orthorhombic YFeO3 (Pnma) | PBEsol+U (remark: on the crystal relaxed again in that, with a U of 3.5 eV on Fe) | electronic permittivity 6.41
wolframite-type MnMoO4 | HSEsol | electronic permittivity 5.59
BaNd2ZnO5 (I4/mcm) | r²SCANh | electronic permittivity 4.21
scheelite-type NaIO4 (I4_1/a) | PBE+D3 | electronic permittivity 3.25
perovskite RbMnF3, structure optimized with r2SCAN+U | r²SCAN+U with independent particles and HSE06's gap | electronic permittivity 2.27; vs experiment: electronic permittivity 2.09 (single crystal, infrared reflectivity at room temperature)
KTP-type RbTiO(AsO4) | r²SCAN+D3 | electronic permittivity 3.60
rutile MgF2 (P4_2/mnm) | B3LYP | electronic permittivity 1.91; vs experiment: electronic permittivity 1.9 (rutile)
monazite LaPO4 | DFT (PBE) | electronic permittivity 3.55
AlSb | PBE+D3 | electronic permittivity 11.6; vs experiment: electronic permittivity 10.24 (300 K)
eulytine-type Bi4Ge3O12, after r2SCAN+rVV10 structural relaxation | r2SCAN meta-GGA | electronic permittivity 4.26; vs experiment: electronic permittivity 4.335 (cubic eulytite, single crystal, 300 K, IR reflectivity)
tetragonal scheelite BiVO4 | HSE06+D3 | electronic permittivity 5.96
BaGd2ZnO5 (Pnma), on the r2SCAN+rVV10 structure | HSE06 hybrid DFT (remark: on the structure from r²SCAN+rVV10) | electronic permittivity 4.12
Pb4FeSb6S14 (P2_1/c) | DFT-LDA | electronic permittivity 22.0
Dy-211 (BaDy2CuO5) | BLYP | electronic permittivity 6.25
scheelite SrWO4 (I4_1/a), r2SCAN-optimized structure | r²SCAN with independent particles and HSE06's gap | electronic permittivity 3.65
3C-SiC (F-43m) | HSE06 hybrid DFT | electronic permittivity 6.37; vs experiment: electronic permittivity 6.38 (3C, infrared transmission)
CaTa2O6 (Pnma), on the r2SCAN structure | r²SCAN with independent particles and r²SCAN's gap | electronic permittivity 4.71
defect stannite HgIn2Te4, after r2SCAN+rVV10 structural relaxation | DFT (PBEsol) (remark: on the structure from r²SCAN+rVV10) | electronic permittivity 12.0; vs experiment: electronic permittivity 8.57 (defect stannite, single crystal, in the basal plane, 300 K, infrared reflectivity)
wolframite-type MgWO4 (P2/c) | r²SCANh | electronic permittivity 3.95
La2Ti2O7 (P21) | revPBE | electronic permittivity 5.34
bunsenite (NiO) | HSE06+D3 (remark: D3 may have made this false) | electronic permittivity 5.12; vs experiment: electronic permittivity 5.25 (at room temperature, by infrared reflectivity, on a single crystal)
diopside (CaMgSi2O6) (C2/c) | r²SCANh | electronic permittivity 2.78
BaTi4O9 (Pmmn) | PBE+D3 | electronic permittivity 5.69
rock-salt SrSe (Fm-3m), on the r2SCAN+rVV10 structure | r²SCAN+rVV10 with independent particles and r²SCAN+rVV10's gap | electronic permittivity 5.00; vs experiment: electronic permittivity 4.8 (rock-salt)
CsCl-type CsI, after r2SCAN+rVV10 structural relaxation | DFT (PBEsol) (remark: on the structure from r²SCAN+rVV10) | electronic permittivity 3.45; vs experiment: electronic permittivity 3.02
normal spinel MgAl2O4 | DFT (PBE) | electronic permittivity 3.10; vs experiment: electronic permittivity 2.77 (300 K, infrared reflectance)
BaLa2ZnO5 (I4/mcm) | revPBE | electronic permittivity 4.76
1T-ZrS2 (P-3m1) | PBE+D3 | electronic permittivity 10.1; vs experiment: electronic permittivity 9.23 (CdI2 type, in the basal plane, 298 K, infrared reflectance)
CdCl2-type CoCl2 | B3LYP (remark: it relaxed far from the starting structure) | electronic permittivity 2.53
8H hexagonal perovskite LiBa4Ta3O12 | HSEsol | electronic permittivity 4.19
chalcopyrite ZnGeP2 | B3LYP | electronic permittivity 9.94; vs experiment: electronic permittivity 10.07 (chalcopyrite)
tetragonal BaO2 (I4/mmm) | r2SCAN meta-GGA | electronic permittivity 3.36